DFT results

VCoGe [P4/nmm] by TASK → average DOS within approximately ±0.4 eV of the Fermi level 0.447 states/eV per atom
Co5Ni3Fe2 [Amm2, no. 38], constrained to the Co5Ni3Pt2 lattice by PBEsol → average distance from each atom to its closest neighbor 2.510 Å, average distance from the Fe site to its 12 nearest neighbors 2.537 Å
Mg2PdAl [P4/mmm, no. 123], -1.2% strain applied along the [100] axis by EAM (force field) → strain energy Es 0.041 meV/atom, uniaxial stress σ (positive in tension) -0.058 GPa
NpB2C [R-3m, no. 166] by LDA → magnetic moment 0.73 μ_B/atom
La4AsSe7 [P-4m2] by PBEsol → mass density 6.644 g/cc, average distance from each atom to its closest neighbor 2.986 Å, unit cell dimension a 4.128 Å, lattice constant c 17.35 Å, average distance from the Se site to its first coordination shell 3.038 Å
Mn5PtNi2 [I4/mmm, no. 139] by PET-OMat-S (machine-learned potential) → formation enthalpy -0.10 eV atom⁻¹
CaGeTe2 [P4/mmm] by HSE06 → mass density 5.142 g/cc, average distance from each atom to its closest neighbor 3.093 Å
N-Nb2O5 [C2/m, no. 12], +2% equibiaxial strain in (001), other strain components zero by HSE06 → computed minimum direct energy gap 3.526 eV, strain energy Es 15.23 meV/atom, average in-plane stress (tensile positive) 8.220 GPa [measured: unstrained Nb2O5 (orthorhombic, Pbam): band gap 3.5 eV]
SiGe [P-4m2, no. 115], +1% (100) biaxial strain by PBEsol → median of the energy distribution of optical transitions 3.420 eV, strain energy Es 2.416 meV/atom, average in-plane stress (tensile positive) 1.796 GPa
Pb5ZnSe6 [C2/m, no. 12], +2% strain applied along the [001] axis by r2SCAN → strain energy Es 1.646 meV/atom, uniaxial stress σ (positive in tension) 0.968 GPa
Mg2MnAs2O8 [P-1] by r2SCAN (remark: doubtful) → electron effective mass 0.43 m_e
BaSrZr2O6 [R3m, no. 160], at 10 GPa by HSE06 (remark: doubtful: the cell's symmetry or starting geometry may have kept it from a lower structure) → computed minimum direct energy gap 4.948 eV
TaCo7 [Fm-3m, no. 225] by r2SCAN → mass density 10.68 g/cc, average distance from each atom to its closest neighbor 2.536 Å, unit cell dimension a 7.172 Å, average distance from the Co site to its 12 nearest neighbors 2.536 Å
FeCo10Ni [Pmm2, no. 25], at 5 GPa by HSEsol → average DOS within approximately ±0.4 eV of the Fermi level 0.318 states/eV per atom, spin polarization near the Fermi level -37.53 %, highest spin moment of any atom 3.091 μB
Bi2SiN2O2 [P-3m1, no. 164] by evGW0@r²SCAN → computed energy band gap 1.90 eV
C28H18N2O2 [P21/c, no. 14], at 1.5 GPa by rVV10 → computed energy band gap 0.24 eV [measured: C28H18N2O2 (P21/c): optical gap 1.7 eV (film, UV-vis absorption edge)]
HgMg3S3Te [P3m1, no. 156] by HSE06 → computed energy band gap 0.96 eV
ScCuTe2 [R-3m, no. 166] by PBEsol → average volume per atom 23.1 Å³ per atom
Rh4CoSi2 [R-3m], spins up-up-down by r²SCAN+SOC → highest spin moment of any atom 1.907 μB, maximum absolute site-resolved orbital moment m_orb 0.098 μB
Mo3S2Se4 [Cm], +1.5% biaxial strain in the (001) plane by rev-vdW-DF2 → strain energy Es 2.908 meV/atom, average in-plane stress (tensile positive) 1.691 GPa
Sn6Pb5Si5 [P3m1, no. 156] by r2SCAN → average volume per atom 31.8 Å³ per atom
HfPdNiGa [F-43m] by MACE-MPA-0 (machine-learned potential) → average volume per atom 15.4 Å³ per atom
PdGeS [Pca21, no. 29], +1.5% equibiaxial strain in (010), other strain components zero by r2SCAN → onset of the high-absorption region (α ≥ 10/μm) 0.953 eV, reflectance R at λ = 589 nm 54.52 %, n(589 nm) 4.773, 589 nm extinction coefficient 2.941, n(193 nm) 1.399, 193 nm extinction coefficient 1.699
Ga3Al5N7As [P3m1, no. 156] by r2SCAN → mass density 4.282 g/cc, average distance from each atom to its closest neighbor 1.940 Å, unit cell dimension a 3.103 Å, lattice constant c 24.04 Å, average distance from the As site to its 4 nearest neighbors 2.960 Å